## Ge₂Si₃Sn₂ in P1, no. 1, As_Si center (site 5 of 6), 1 of 12 replaced
GAM results
remark: doubtful: it includes the strain energy of another functional's geometry
substitution energy E_sub: 0.34 eV

## Ta₄W₅ in I4/mmm, no. 139
PET-OMAD-S (machine-learned potential) results
lowest optical phonon frequency at Γ (imaginary shown as negative): 95.04 cm-1

## Rb2PdI6 in I4/m, neutral I vacancy (5-fold site), 36-atom cell, from the pure elements
MACE-MPA-0 (machine-learned potential) results
formation energy E_f: 0.52 eV

## Cu₃Pt in Pm-3m, no. 221, W_Pt center, 1 of 8 replaced
DFT-PBEsol results
remark: doubtful: the average over energy may be far from the value at the Fermi level itself, and can even change the other way
N(E) within ~0.4 eV of E_F: 0.509 states/eV per atom

## Ga₄MgYb in P-6m2, no. 187
DFT-r2SCAN results
lattice parameter a: 4.355 angstrom
unit cell dimension c: 6.916 angstrom

## F₂H₄HfK₂ in Amm2, no. 38
TASK results
average electron effective mass: 1.85 m0

## CaIr4Si2 in P42/mnm, (001) surface, 3.8 Å film
DFT-PBEsol results
surface energy σ: 2.19 J/m²

## Cu₆PdZn in P-6m2, no. 187, Pt_Pd center, 1 of 6 replaced
r2SCAN+rVV10 results
remark: doubtful: it includes the strain energy of another functional's geometry
substitution energy E_sub: -0.25 eV

## Cu₂Rb₂STe in Amm2, no. 38, N_S center, 1 of 6 replaced
DFT (LDA) results
net spin magnetic moment per cell: 1 Bohr magnetons
max. atomic spin moment m_s: 0.674 Bohr magnetons

## AlAs₅B₂Ga₂ in Cm, no. 8, Te_B center (site 1 of 2), 1 of 12 replaced
WC results
theoretical highest occupied to lowest unoccupied eigenvalue gap: 0.000 eV

## kotulskite (PdTe)
r2SCAN+rVV10 results
N(E) within ~0.2 eV of E_F: 0.502 states/eV per atom
mean Fermi velocity ⟨v_F⟩: 5.929 10⁵ m/s

## CaIrO3 in Cmcm, (110) surface, 6.0 Å film
BLYP results
work function Φ: 4.08 eV

## hexagonal InN, Mo_In center, 1 of 18 replaced
DFT-HSE06 results
remark: doubtful: the moment doesn't fit the electron count, so bands are partly filled on this k-mesh
theoretical maximum bandgap in the neighbourhood of the Fermi energy: 0.837 eV
theoretical highest occupied to lowest unoccupied eigenvalue gap: 0.000 eV
net spin magnetic moment per cell: 2 Bohr magnetons
max. atomic spin moment m_s: 1.572 Bohr magnetons
experiment: undoped InN (wurtzite, P63mc): band gap 0.7 eV (298 K, approximate)

## Ca₂GdLi₄Pb₄Y in C2/m, no. 12
HSE12s results
theoretical E_g: 0.00 eV

## A15 Mo₃Sn
rev-vdW-DF2 results
N(E) within ~0.4 eV of E_F: 0.567 states/eV per atom

## PS₃Sb in Pmn2₁, no. 31
rev-vdW-DF2 results
volume: 22.6 Å^3/atom

## FeIn₈La₂ in P4/mmm, no. 123, Mn_Fe center, 1 of 4 replaced
DFT-HSE06 results
remark: not the ground state
substitution energy E_sub: -0.64 eV

## AlGaNP in Cm, no. 8, Vac_Ga⁰ center (next to 2 N), relative to the pure elements, supercell of 36 atoms
MACE-MPA-0 (machine-learned potential) results
formation energy E_f: 1.92 eV

## TaNbMoWSe8 in Pm
GFN1-xTB (tight binding) results
remark: doubtful: it relaxed to a cell whose proportions differ from the given one's by over 8%
N(E) within ~0.4 eV of E_F: 0.512 states/eV per atom

## TiMoC2 in R-3m, Nb substituting for Mo, 1 in 7
DFT-r2SCAN results
substitution energy E_sub: -1.29 eV

## Ag₂Ba (11-20) surface in P6/mmm, no. 191, 12.0 Å slab
mBEEF results
theoretical E_g: 0.00 eV

## BaIrRhSn₂ in I-4m2, no. 119, Cs_Ba center, 1 of 5 replaced
DFT-HSE06 results
substitution energy E_sub: 2.25 eV

## C₃Hf₂Zr in P-3m1, no. 164, Nb_Zr center, doped with 12.5% niobium
r2SCAN+SOC results
N(E) within ~0.4 eV of E_F: 0.142 states/eV per atom

## CN₂Zn in I-42d, no. 122
DSH results
theoretical maximum bandgap in the neighbourhood of the Fermi energy: 6.154 eV
theoretical highest occupied to lowest unoccupied eigenvalue gap: 6.154 eV
experiment: band gap 4.32 eV (indirect gap)